Simulation summary

compound; symmetry; case; theory; volume [Å^3/atom]; observed
ordered GaP0.8As0.2; I-4m2; -; PBE; 21.4; -
FeNi5; P-3m1; P = 8 GPa; PBE; 10.6; -
BiP3Se2Te4; Imm2; at 6 GPa; r2SCAN; 23.3; -
GeSi2O6; C222; (100) biaxial strain, ε = +1%; rigid-ion Morse (force field); 15.0; -
HfSnO4; Cmmm; -; LDA; 12.0; -
Mg2CdZnO4; C2; -; PBEsol; 10.4; -
Zn3GeO4; R3m; -; vdW-DF2; 13.6; -
In2YAlN4; I-42m; -; PBE; 14.9; -
NaPdPSe4; I4/mcm; -; PBEsol; 25.8; -
thortveitite-type In2Ge2O7; C2/m; P = 12 GPa; PET-OMat-S (machine-learned potential); 12.4; In2Ge2O7 (C2/m) at ambient pressure: volume = 12.73 Å³/atom (300 K, diffraction)
CdMgZn2Te4; Pmm2; uniaxial strain ε = +3% along [010]; PBE+D3(BJ); 31.8; -
CrNbO4; Cmmm; +2.25% uniaxial strain along [010]; MACE-MPA-0 (machine-learned potential); 11.5; -
InGaZnO4; R3m; -; LDA; 11.4; -
VNb2TaO8; Cmm2; (001) biaxial strain, ε = -1.5%; PET-OMat-S (machine-learned potential); 11.9; -
CrMnV2O8; C2/m; -; PBE+U; 12.5; -
Ga3As2Sb; Cm; uniaxial strain ε = -1.6% along [001]; PBE; 25.7; -
Ba2YNbO6; P4/mmm; ordered P4/mmm structure with 67% unlike-atom pairs; PBE; 15.5; Ba2YNbO6 (Fm-3m): volume = 14.99 Å³/atom (diffraction)
Ge3Sb4; P63/m; -; r2SCAN; 33.9; -
ordered In0.5Ga0.5Sb; Cm; ordered variant in P1; PBEsol; 31.5; -
Ti2Mo4Co7; R3m; -; PBEsol; 12.3; -
ordered NiSi0.75Ge0.25; Pm; -; PET-MAD-S 1.6 (machine-learned potential); 12.3; -
Mn6RuPtN2; P4/mmm; -; PET-OMat-S (machine-learned potential); 11.6; -
KLiTe; P4/nmm; (001) biaxial strain, ε = -1%; PBEsol; 28.8; unstrained KLiTe (P4/nmm): volume = 30.12 Å³/atom (diffraction)
PbGeO4; Cmmm; -; MACE-MPA-0 (machine-learned potential); 12.1; -